Computed values

cubic MgZrNiCd [F-43m, no. 216] by r2SCAN+rVV10 → theoretical density 7.07 g/cm3, atomization energy per atom 3.63 eV per atom, total density of states (TDOS) at E_F 0.052 per eV per atom
L10 FeNi [P4/mmm, no. 123] by GGA-PBE → cell volume per atom 11.3 Å³/atom; vs observed: volume 11.49 Å³/atom (diffraction)
rhombohedral Pb2MnHfO6 [R3, no. 146] by r²SCAN → largest local moment 2.45 μ_B, magnetization 0.00 T, FM stabilisation energy against the most favourable competing order -16 meV per magnetic atom
Li4CoMn3O8 [C2/m] by r2SCAN+U → formation enthalpy -2.02 eV per atom